orthorhombic Ti3W4 [Fmmm, #69]; PET-MAD-S 1.6 (machine-learned potential); atomic volume 16.3 Å^3/atom
tetragonal CrTaC2 [P4/mmm, #123]; PBEsol; atomic volume 10.0 Å^3/atom
RhMg [Pm-3m], on the lattice of RhAl; PBE; density of states N(E) averaged over approximately EF ± 0.2 eV 0.727 states/eV per atom
hexagonal TiMoN2 [P-6m2, #187]; r2SCAN; mass per unit volume 7.348 g cm⁻³; ⟨dNN⟩ 2.138 angstrom; a-axis lattice constant 2.877 angstrom; unit-cell parameter c 5.416 angstrom; mean bond length between the Ti site and its 6 nearest neighbours 2.153 angstrom
orthorhombic HfSiO4 (hafnium silicate) [Cmmm, #65]; HSEsol; calculated minimum direct band gap 3.460 eV
tetragonal MnS (manganese sulfide) [I-4m2, #119], +2% biaxial strain in the (001) plane, other dimensions held; r2SCAN+rVV10; calculated band gap Eg 2.18 eV
monoclinic ordered PdGe0.25Si0.75 [Pm, #6], +2% uniaxial strain along [100], other dimensions held; PBE; ⟨dNN⟩ 2.484 angstrom; minimum distance from Ge to its nearest neighbors 2.551 angstrom; maximum distance from Ge to its first-shell neighbors 2.892 angstrom
tetragonal Ge2Si [I4/mmm, #139]; MACE-MPA-0 (machine-learned potential) (remark: doubtful: it includes the strain energy of another functional's geometry); formation energy per atom 0.43 eV/atom
orthorhombic FeNiB2 [Amm2, #38]; PBE; formation energy per atom -0.33 eV/atom
β-germanium nitride [P63/m, #176], +1% biaxial strain in the (0001) plane; PBE; E_strained − E_unstrained 3.044 meV atom⁻¹; avg. in-plane stress (+ = tension) 3.789 GPa
tetragonal ordered IrGe0.5Si0.5 [P4/mmm, #123]; PBE; density of states N(E) averaged over approximately EF ± 0.2 eV 0.488 states/eV per atom; average vF 5.904 10⁵ m/s
rock-salt potassium fluoride, +1% uniaxial strain along [001]; r2SCAN+D3(BJ)-ATM; static k value 5.4 [experiment: unstrained KF (Fm-3m): static permittivity 5.46 (tabulated)]
cubic ThNiSn [F-43m, #216]; AM05; atomic volume 22.8 Å^3/atom [experiment: volume 23.35 Å³/atom (diffraction)]
rhombohedral ordered Sn0.5Ge2.5N4 [R-3m, #166]; LDA; mass per unit volume 6.853 g cm⁻³; ⟨dNN⟩ 1.930 angstrom; a-axis lattice constant 5.864 angstrom; unit-cell parameter c 14.50 angstrom; mean bond length between the Sn site and its 6 nearest neighbours 2.096 angstrom
tetragonal ordered Ba0.5Sr0.5TiO3 [P4mm, #99], +1.5% biaxial strain in the (001) plane; rigid-ion Morse (force field) (remark: doubtful); atomic volume 12.6 Å^3/atom
OII-hafnium oxide, -2% biaxial strain in the (010) plane; PBE; static k value 25.2 [experiment: HfO2 (phase not stated): static permittivity 25 (gate dielectric)]
HfZrSe4 [Cmmm]; MACE-MPA-0 (machine-learned potential); atomic volume 26.9 Å^3/atom
rhombohedral ScLuO3 [R-3c, #167]; PBE; a-axis lattice constant 5.620 angstrom; unit-cell parameter c 14.49 angstrom; mass per unit volume 6.734 g cm⁻³; ⟨dNN⟩ 2.015 angstrom
YCd4PO4 [P4/mmm], +2.4% biaxial strain in the (001) plane, other dimensions held; rev-vdW-DF2 (remark: doubtful: the k-mesh, or the interpolation on it, may be too coarse); DOS(EF) 0.013 states/eV per atom
rhombohedral ordered PbS0.25Se0.25Te0.5 [R3m, #160]; HSE06 (remark: doubtful: the step to a band edge, which was taken from another method's bands, may not hold here); calculated band gap Eg 0.74 eV
wurtzite AlAs [P63mc]; RPBE (remark: without LO-TO splitting); top zone-centre optical mode 345 cm^-1 [experiment: AlAs (zinc blende, F-43m): highest zone-centre phonon 363 cm⁻¹ (Raman)]
LaIr3 [R-3m], +3% uniaxial strain along [1-100], other dimensions held; r2SCAN (remark: doubtful: the cells may differ in a second way, such as a distortion that only some of them made, so their differences needn't come from the stated change); density of states N(E) averaged over approximately EF ± 0.4 eV 0.827 states/eV per atom; E_strained − E_unstrained 13.51 meV atom⁻¹; uniaxial stress (+ tensile, − compressive) 7.826 GPa
cubic SmS (samarium monosulfide) [Fm-3m, #225], -2% uniaxial strain along [110]; PBEsol; mass per unit volume 6.647 g cm⁻³; ⟨dNN⟩ 2.831 angstrom; minimum distance from Sm to its nearest neighbors 2.831 angstrom; maximum distance from Sm to its first-shell neighbors 2.845 angstrom; mean strain normal to the load axis 0.535 % [experiment: unstrained SmS (Fm-3m): density 5.64 g/cm³ (pycnometry)]
trigonal PbSiC2 [P3m1, #156]; PBEsol (remark: without LO-TO splitting); top zone-centre optical mode 796 cm^-1